First-principles data

r²SCAN run on orthorhombic K2Be3SiAs4 (C222, no. 21) finished: static k value = 11.8
r²SCAN+rVV10 run on tetragonal antimony(III) oxyfluoride (P41, no. 76) finished: cell volume per atom = 16.8 Å3/atom [measured: SbOF (Pnma): volume = 16.62 Å³/atom (diffraction)]
r²SCAN run on monoclinic Rb3LuF6 (C2/c, no. 15) finished: calculated density = 4.43 g cm⁻³, cohesive energy = 4.73 eV/atom
r²SCAN run on monoclinic Sr2RhTaO6 (P21/c, no. 14) finished: static k value = 20.0
phonons alone in r²SCAN, at 300 K run on orthorhombic KCu2BeS3 (Pmm2, no. 25) finished: electron λ_mfp (300 K, r2SCAN) = 3.2 nm
r²SCAN+U run on perovskite InCrO3 finished: E_f = -2.12 eV/atom
PBE0 run on monoclinic lithium aluminium hydride (P21/c, no. 14) finished: theoretical VBM–CBM gap = 5.43 eV
PBE, averaged at 300 K run on orthorhombic Tl2CuTaSe4 (Fddd, no. 70) finished: ⟨m_h*⟩ = 1.18 m_0
PBE+D3 run on Cd3SCl4 (P3m1) finished: theoretical minimum direct energy gap = 1.87 eV
GGA-PBEsol run on rock-salt tin arsenide (Fm-3m, no. 225) finished: logarithmically averaged phonon energy ħω_log = 13.8 meV, London penetration depth λ_L in the clean limit = 27 nm, clean-limit coherence length = 1931 nm, λ_ep⟨(ħω)²⟩ = 104 meV²
GGA-PBEsol run on rhombohedral Li5Mg2In2Al (R-3m, no. 166), wavelength: 300, thickness: 10 finished: b* value = 1, CIELAB chroma C*_ab = 3, integrated solar absorptance A_sol of an optically flat surface = 26 %, visible light transmittance of a film 10 nm thick = 16 %, energy width of the hyperbolic regime = 0.00 eV, reflectance contrast between polarisations at 300 nm = 0 points
linear response in PBEsol run on Ba2Au (R-3m) finished: electron-phonon mass enhancement parameter λ = 0.34
HSE run on rhombohedral NaSeCN (R3m, no. 160) finished: theoretical minimum direct energy gap = 4.41 eV
a calculation of effective masses (r²SCAN on HSE06's structure, without spin-orbit coupling) run on Mg2SiO4 (I4/mmm) finished: ⟨m_h*⟩ = 1.29 m_0, DOS effective mass of electrons m_de = 0.44 m_0, effective electron mass m_n* in the direction of lowest mass = 0.42 m_0, maximum directional electron effective mass = 0.52 m_0, energy separation to the next conduction band at the CBM = 3.13 eV, density of states effective mass of holes m_dh = 2.59 m_0
r²SCAN run on Ruddlesden-Popper barium orthoplumbate, temperature: 300, carriers: electrons, doping: 19 finished: AMSET-calculated n-type mobility at 300 K along the axis with the second-highest mobility = 30 cm2/V·s, relative contribution of polar optical phonons to electron scattering in the pure crystal at 300 K = 99 %, μ_e (n = 10¹⁹ cm⁻³, 300 K, AMSET) = 54 cm2/V·s, electron conductivity σ_n at 300 K (10¹⁹ electrons/cm³, AMSET) = 87 S/cm, maximum figure of merit zT under electron doping at 300 K using an assumed lattice thermal conductivity = 0.09, electron deformation potential = 3.4 eV
r²SCAN with spin-orbit coupling run on BaAg2GeSe4 (I222) finished: Rashba coupling strength α_R at the bottom of the conduction band in r2SCAN = 0.06 eV Å, proportion of conduction band edge spin polarization along one axis, r2SCAN meta-GGA = 41 %, overall single-axis fraction of the CBM spin texture (r2SCAN) = 41 %, valley splitting at the valence band maximum (r2SCAN) = 0.000 meV